{"formula": "KCu₃S₂", "sg": "C2/m, #12", "xc": "HSE06", "calculated VBM–CBM gap [eV]": 1.5, "observed": "band gap = 1.46 eV (powder, UV-vis absorption)"}
{"formula": "perovskite LaInO₃", "xc": "HSE06", "calculated VBM–CBM gap [eV]": 4.3}
{"formula": "Ba₂EuO₃", "sg": "P3̄m1, #164", "xc": "r²SCAN", "calculated VBM–CBM gap [eV]": 0.0}
{"formula": "ScNiAs", "sg": "Pnma, #62", "xc": "HSE06", "calculated VBM–CBM gap [eV]": 0.0}
{"formula": "2H-WS₂", "xc": "DD-r²SCANH with spin-orbit coupling", "calculated VBM–CBM gap [eV]": 1.9, "observed": "band gap = 1.4 eV (2H, bulk, indirect)"}
{"formula": "full-Heusler Co₂VGa", "xc": "PBEsol", "calculated VBM–CBM gap [eV]": 0.0}
{"formula": "LiIn(CO₃)₂", "sg": "R3̄, #148", "xc": "r²SCAN", "calculated VBM–CBM gap [eV]": 4.2}
{"formula": "K2NiF4-type Rb2ZnF4", "sg": "I4/mmm", "xc": "r²SCANh", "calculated VBM–CBM gap [eV]": 6.3}